Mn3Sn (P63/mmc): theory against experiment

Bulk modulus: calculated: LDA 190 GPa; BLYP 82.2 GPa; PBEsol 167 GPa; HSE06 62.7 GPa; PBEsol, Reuss's bound at 300 K, on the crystal relaxed again in that 125 GPa; r2SCANh 70.1 GPa; AM05 169 GPa; r2SCAN 68.9 GPa; r2SCAN, Reuss's bound at 300 K 66.5 GPa; rVV10 144 GPa; vdW-DF2 81.8 GPa; rev-vdW-DF2 123 GPa; SCAN, Reuss's bound, as under hydrostatic pressure 41.1 GPa; PBE 110 GPa | experiment: 64.5 GPa (hexagonal kagome, antiferromagnetic, single crystal, 300 K, resonant ultrasound spectroscopy)
Volume: calculated: SevenNet-l3i5 (machine-learned potential) 14.26 Å³/atom; rev-vdW-DF2 13.93 Å³/atom; PBEsol 13.28 Å³/atom; PBEsol, at 300 K with vibrations, on the crystal relaxed again in that 13.73 Å³/atom; r2SCANh 17.75 Å³/atom; SCAN 15.92 Å³/atom; r2SCAN 16.61 Å³/atom; PET-OMat-S (machine-learned potential) 14.02 Å³/atom; LDA 12.78 Å³/atom; CHGNet 0.3.0 (machine-learned potential) 14.87 Å³/atom; PBE 13.86 Å³/atom; MACE-MPA-0 (machine-learned potential) 13.91 Å³/atom; PBE0 18.42 Å³/atom; HSE06 18.47 Å³/atom | experiment: 15.77 Å³/atom (diffraction)
Band gap: calculated: r2SCAN 0.00 eV; optB86b-vdW 0.00 eV; PBE 0.00 eV | experiment: 0 eV (a metal, no gap)